Calculated properties

formula, symmetry, case, theory, remark, result, experimental value
PtNi, R-3m, biaxially strained by -0.5% in the (11-20) plane, PBEsol+DMFT, -, calculated band gap 0.00 eV, "unstrained Pt0.5Ni0.5 (alloy, disordered fcc, Fm-3m): band gap 0 eV (a metal, no gap)"
Cu2Ag3, Immm, -, EAM (force field), -, shear modulus (Hill average) 34.44 GPa; Young's modulus (Hill average) 94.16 GPa; Poisson's ratio (Hill average) 0.367; longitudinal speed of sound in a polycrystal 4.103 km/s; transverse speed of sound in a polycrystal 1.881 km/s; elastic Debye temperature 253.8 K, -
Zr3Cd3Cu2, P-62m, -, PET-OMAD-S (machine-learned potential), doubtful: it relaxed to a cell whose proportions differ from the given one's by over 8%, volume 18.6 Å³ per atom, -
La2MoWN6, Pm, -, DFT (r2SCAN), -, hole mass (harmonic mean over directions) 0.864 m_e; highest zone-centre vibration of the computed cell 946.5 cm⁻¹, -
SnSiO4, Pmn21, -, DFT (PBEsol), -, volume 9.9 Å³ per atom, -
RbPtO6Cl, P312, -, DFT (r2SCAN), -, volume 14.6 Å³ per atom, -
hexagonal Fe3Sn, -, -, hybrid DFT (HSE06), -, volume 14.8 Å³ per atom, volume 13.98 Å³/atom (diffraction)
wurtzite GaP, P6_3mc, biaxially strained by +3.6% in the (10-10) plane, PBEsol+D3(BJ), -, volume 21.0 Å³ per atom, unstrained GaP (F-43m): volume 20.24 Å³/atom (diffraction)
In2AlGaO6, Cm, -, rVV10, -, formation energy -2.06 eV per atom, -
BN, F-43m, -, HISS, -, volume 5.7 Å³ per atom, volume 5.91 Å³/atom (diffraction)
NaBaLaWO6, F-43m, -, hybrid DFT (HSE06), -, volume 15.6 Å³ per atom, -
NbMn, Pm-3m, -, PET-OMat-S (machine-learned potential), -, formation energy -0.14 eV per atom, -
SrInGa, P3m1, -, DFT (PBEsol), -, elastic Debye temperature 192.6 K, -
Nb4C3N, Cmmm, -, DFT (LDA), -, volume 10.8 Å³ per atom, -
BaCu2Sb2, P4/nmm, -, hybrid DFT (HSE06), -, volume 23.8 Å³ per atom, -
LuZr3Al8, P3m1, -, PET-OMat-S (machine-learned potential), without LO-TO splitting, highest zone-center phonon frequency 457 cm⁻¹, -
VSnSSe3, Cm, -, r2SCAN+D3(BJ), "doubtful: the cells may differ in a second way, such as a distortion that only some of them made, so their differences needn't come from the stated change; without LO-TO splitting", highest zone-center phonon frequency 323 cm⁻¹, -
Li2NaAuO, P4/mmm, -, SevenNet-l3i5+D3(BJ) (machine-learned potential), -, formation energy -1.05 eV per atom, -
ordered AlAs0.2Sb0.8, I-4, -, PBEsol+D3(BJ), doubtful: it includes the strain energy of another functional's geometry, formation energy -0.09 eV per atom, -
Li3Tl, Fm-3m, biaxially strained by +0.5% in the (111) plane, DFT (PBEsol), -, lowest optical phonon at the zone centre (negative if imaginary) 183.6 cm⁻¹, -
ordered SnSe0.6Te0.4, Immm, -, DFT (PBEsol), without LO-TO splitting, highest zone-center phonon frequency 144 cm⁻¹, -
Nb2InC MAX phase, P63/mmc, -, DFT (LDA), -, formation energy -0.55 eV per atom, -
CaAuAgGe2, I-4m2, -, HISS+SOC, -, density of states within about 0.2 eV of the Fermi level 0.252 states/eV per atom, -
Ni4PtAl5, P4/mmm, -, optB88-vdW, -, density of states within about 0.2 eV of the Fermi level 0.389 states/eV per atom, -